Simulation summary

compound & symmetry & case & functional & remark & atomic volume [Å³ per atom] & observed \\
\hline
In3Ga5N5As3 & Pmm2, orthorhombic & - & r2SCAN & - & 16.7 & - \\
AgCuAuI2Br2 & Aem2, orthorhombic & - & GFN1-xTB (tight binding) & doubtful: it relaxed to a cell whose proportions differ from the given one's by over 8% & 31.8 & - \\
Ta3Au & Cmmm, orthorhombic & under 8 GPa pressure & LDA & - & 16.4 & Ta3Au (Pm-3n) at ambient pressure: volume 17.78 Å³/atom (diffraction) \\
KScTe2 & P63/mmc & - & SevenNet-0 (machine-learned potential) & - & 33.1 & - \\
Ca8Pd5AuZn2 & Fmm2 & Fmm2 order with 33% unlike pairs & r2SCAN & - & 24.3 & - \\
W3Si4 & I4/mmm, tetragonal & - & r2SCAN+SOC & - & 13.7 & - \\
La2Co4GeSb3 & P-4m2, tetragonal & - & mBEEF & - & 18.7 & - \\
GaSc3N4 & C2/m, monoclinic & - & PBEsol & - & 10.8 & - \\
Sc2GaAlN4 & I-4, tetragonal & uniaxial strain ε = +3% along [110] & PBEsol & - & 12.5 & - \\
HfPdPb & F-43m, cubic & - & MACE-MPA-0 (machine-learned potential) & - & 22.4 & - \\
Y4BiTe3 & Fmmm, orthorhombic & - & r2SCAN & - & 29.9 & - \\
In2MnZnF6 & Fm-3m, cubic & uniaxial strain ε = -1% along [110] & PBEsol & - & 14.4 & - \\
TiNiB & P-3m1 & - & MACE-MPA-0 (machine-learned potential) & - & 11.1 & - \\
Mg2SiS4 & P-3m1, trigonal & uniaxial strain ε = -1% along [11-20] & r2SCAN & - & 19.8 & - \\
CaGaNO & Pca21, orthorhombic & - & HSE06 & - & 14.0 & - \\
RbICl2 & P63/mmc & - & r2SCAN & - & 46.9 & - \\